Computed values

compound  symmetry  system  experimental value  theory  remark  top zone-centre optical mode [cm-1]
hexagonal Cs2ZrPCl  P-6m2  -  -  PET-OMat-S (machine-learned potential)  without LO-TO splitting  297
B1 BaSe  -  at 0.5 GPa  BaSe (Fm-3m) at ambient pressure: highest zone-centre phonon 100 cm⁻¹ (infrared reflection TO mode)  LAK  without LO-TO splitting  109
ScSb3SeTe5  -  isolated sheet  -  DFT (PBEsol)  without LO-TO splitting  231
CaSb2O6  P-31m  on the lattice of PbSb2O6  -  r2SCAN meta-GGA  without LO-TO splitting  631